* MnCuGa in P6₃/mmc: HSE06 volume 14.6 A^3/atom
* zinc tin diphosphide in P4̄m2, at 2 GPa: PET-OMat-S (machine-learned potential) volume 22.5 A^3/atom
* Pd3Cu5 in Cmmm, +2.4% uniaxial strain along [001]: HSE06 (remark: doubtful: it relaxed to a cell whose proportions differ from the given one's by over 8%) volume 13.2 A^3/atom
* Ru₃As₇P₅ in P1, +2% uniaxial strain along [010]: r2SCAN volume 17.8 A^3/atom
* Ba2SmZrO6 in C2/m: HSE06 volume 15.5 A^3/atom
* Al₂PSbO₈ in Cmmm: PBEsol volume 9.1 A^3/atom
* Sr₃SSe₂ in P3̄m1, -0.5% uniaxial strain along [1-100]: r2SCAN volume 29.7 A^3/atom
* Rb₂Na₂MgZn₃As₄ in Fmm2, at 1.5 GPa: PBEsol volume 23.2 A^3/atom
* PdAgAl2 in P4/mmm: PET-OMat-S (machine-learned potential) volume 15.5 A^3/atom
* Ta₃V₂ in Fmmm: PBEsol volume 15.8 A^3/atom
* Ti₂N₂O in Cmc2₁: MACE-MPA-0 (machine-learned potential) volume 16.9 A^3/atom
* silver metaborate in I4̄2d: rev-vdW-DF2 volume 9.3 A^3/atom
* Sc₂HfRu₃Si₃ in Amm2: HSE06 volume 15.3 A^3/atom
* InAl₄Sb₅ in Imm2, +1.5% biaxial strain in the (001) plane: PET-OMAD-S (machine-learned potential) volume 30.5 A^3/atom
* Hf₃NbCN₂ in I4mm: AM05 volume 12.9 A^3/atom
* Ca₂ZnAuN in P4/mmm: PBEsol volume 18.4 A^3/atom
* YHfP₂ in R3̄m: LDA volume 19.0 A^3/atom
* Li2AgIn in F-43m: LDA volume 16.2 A^3/atom [measured: volume = 17.74 Å³/atom (diffraction)]
* Al₃Ni₂ in Immm, -2% biaxial strain in the (100) plane: PET-MAD-S 1.6 (machine-learned potential) volume 12.7 A^3/atom
* Zn₄OTe₂S in P4̄2m: SevenNet-0 (machine-learned potential) volume 22.4 A^3/atom
* LaScCu₂O₂Te₂ in P4mm: MACE-MPA-0 (machine-learned potential) volume 19.2 A^3/atom
* zincblende zinc monosulfide: vdW-DF3-opt1 volume 19.3 A^3/atom [measured: volume = 19.78 Å³/atom (diffraction)]
* calcium metavanadate in C2/m, -0.5% uniaxial strain along [001]: r2SCAN volume 14.2 A^3/atom
* Sc4TiC4 in I4/m: r2SCAN volume 13.8 A^3/atom
* BaAu₂SnTe₂Se₂ in C2: r2SCAN volume 32.7 A^3/atom
* YAg₂Al in Fm3̄m: PBEsol volume 19.1 A^3/atom
* Cd₂ZnS₂Te in P3m1: PET-OMAD-S (machine-learned potential) volume 25.7 A^3/atom
* Y₄Te₃ in R3̄m: PBEsol volume 29.3 A^3/atom
* Rb₄SeTe in R3̄m: r2SCAN volume 47.7 A^3/atom
* Pd₂AgGa in P4/mmm: vdW-DF3-opt2 volume 15.2 A^3/atom
* MgY3N in Pm-3m: PBEsol volume 22.4 A^3/atom
* Mg₃ZnO₄ in Pm: rigid-ion Morse (force field) volume 12.0 A^3/atom